Q: What does hybrid DFT (HSE06) give for GeAs in P63/mmc?
A: The computed band gap E_g is 0.19 eV.
When GeAs (monoclinic layered, C2/m) is measured, the band gap is 0.8 eV (single crystal, 77 K, scanning tunnelling spectroscopy).

Task: estimate the DD-r2SCANH with spin-orbit coupling result for PaNaKr2Cl6 in P-3m1.
Answer: computed band gap E_g 6.54 eV

Q: What does hybrid DFT (HSE06) give for Tl6TeS2 in P31m?
A: The computed band gap E_g is 1.25 eV.

Task: estimate the DFT (r2SCAN) result for Zn2GeS4 in I-4.
Answer: computed band gap E_g 2.42 eV

Task: estimate the DD-r2SCANH with spin-orbit coupling result for scheelite-type TcKO4.
Answer: computed band gap E_g 6.76 eV

Q: What does hybrid DFT (HSE06) give for the cesium lutetium copper bromide Cs2LuCuBr6 in Fm-3m?
A: The computed band gap E_g is 3.74 eV.

Q: What does r2SCAN+U give for the cesium rubidium iron fluoride Cs2RbFeF6 in Fm-3m?
A: The computed band gap E_g is 3.93 eV.

Q: What does hybrid DFT (HSE06) give for RbZn2AsTe in P4/mmm?
A: The computed band gap E_g is 1.63 eV.

Q: What does hybrid DFT (HSE06) give for In3P4H3 in P63mc?
A: The computed band gap E_g is 1.95 eV.

Q: What does hybrid DFT (HSE06) give for the cesium rubidium yttrium chloride Cs2RbYCl6 in Fm-3m?
A: The computed band gap E_g is 6.42 eV.

Task: estimate the DFT (r2SCAN) result for the barium yttrium sulfide BaY2S4 in Pnma.
Answer: computed band gap E_g 2.16 eV

Task: estimate the an optimally tuned hybrid with spin-orbit coupling result for Li5OBr3 in Immm.
Answer: computed band gap E_g 6.93 eV